We ran r²SCAN on MnInCl3 (space group No. 221) and found that its formation energy is -1.35 eV per atom.
We ran PBEsol on KAcTe2 (space group No. 194) and found that its formation energy is -1.40 eV per atom.
When TlCdF3 (space group No. 38) is calculated with r²SCAN, the formation energy is -2.25 eV per atom.
When U3Si (space group No. 225) is calculated with PBE, the formation energy is -0.04 eV per atom. As measured, U3Si (I4/mcm) has a formation enthalpy of -22 kcal/mol (298 K).
When CrTiO4 (space group No. 65) is calculated with PBE, the formation energy is -2.42 eV per atom.
When Ba4Fe4O9 (space group No. 47) is calculated with r²SCAN+U, the formation energy is -2.24 eV per atom.
When BaTiTe3 (space group No. 36) is calculated with r²SCAN, the formation energy is -1.28 eV per atom.
When elpasolite Rb2NaFeF6 is calculated with r²SCAN+U, the formation energy is -2.98 eV per atom.
When Ca(IO3)2 (space group No. 15) is calculated with r²SCAN, the formation energy is -1.09 eV per atom. Experiment gives Ca(IO3)2 (P21/c) a formation enthalpy of -1002.5 kJ/mol, or -1.1545 eV/atom (single crystal, 298 K).
We ran r²SCAN on BiO2 (space group No. 15) and found that its formation energy is -1.09 eV per atom.
We ran r²SCAN+rVV10 on RhTaTe4 (space group No. 12) and found that its formation energy is -0.47 eV per atom.
We ran PBE on VCo2Zn (space group No. 225) and found that its formation energy is -0.16 eV per atom.
We ran HSE06 on KAu3Se2 (space group No. 164) and found that its formation energy is -0.49 eV per atom.
When SrMg4S5 (space group No. 166) is calculated with r²SCAN, the formation energy is -1.78 eV per atom.
We ran r²SCAN+D4 on SbAsBr5F3 (space group P1) and found that its formation energy is -1.15 eV per atom.
When Mg2Cr(PO4)2 (space group No. 14) is calculated with r²SCAN+U, the formation energy is -2.72 eV per atom.
When LiMnTiI6 (space group No. 149) is calculated with r²SCAN+U+rVV10, the formation energy is -1.01 eV per atom.
When KMnF4 (space group No. 36) is calculated with r²SCAN+U, the formation energy is -2.93 eV per atom.
When KLa2TaO6 (space group P21/c) is calculated with PBE, the formation energy is -3.02 eV per atom.
When LiTaO2 (space group No. 160) is calculated with r²SCAN, the formation energy is -2.56 eV per atom.
We ran r²SCAN on RbVCoH6 (space group C2/m) and found that its formation energy is -0.16 eV per atom.
When Bi2CoFeO6 (space group No. 26) is calculated with r²SCAN+U, the formation energy is -1.40 eV per atom.
When BaMg2In2N4 (space group No. 164) is calculated with r²SCAN, the formation energy is -0.52 eV per atom.
When LiCaN (space group No. 131) is calculated with r²SCAN, the formation energy is -0.76 eV per atom. When LiCaN (Pnma) is measured, the formation enthalpy is -217 kJ/mol (powder, high-temperature oxide melt drop solution calorimetry).
When Fe(IO3)3 (space group No. 148) is calculated with r²SCAN+rVV10, the formation energy is -0.60 eV per atom.
We ran r²SCAN on MnAl2O4 spinel and found that its formation energy is -2.93 eV per atom. In experiments on it, the formation enthalpy is -501.4 kcal/mol (spinel, 298 K).
When CeScOs2Si4 (space group Immm) is calculated with PBE, the formation energy is -0.65 eV per atom.
When SrAg3O4 (space group No. 223) is calculated with r²SCAN, the formation energy is -0.97 eV per atom.
We ran r²SCAN+rVV10 on NbCo2Pt (space group No. 119) and found that its formation energy is -0.31 eV per atom.
When Pb8Te7I2 (space group No. 12) is calculated with r²SCAN+rVV10, the formation energy is -0.52 eV per atom.
When SrNiGe2 (space group No. 63) is calculated with r²SCAN, the formation energy is -0.55 eV per atom.
When NaYTe2 (space group No. 227) is calculated with PBE, the formation energy is -1.34 eV per atom.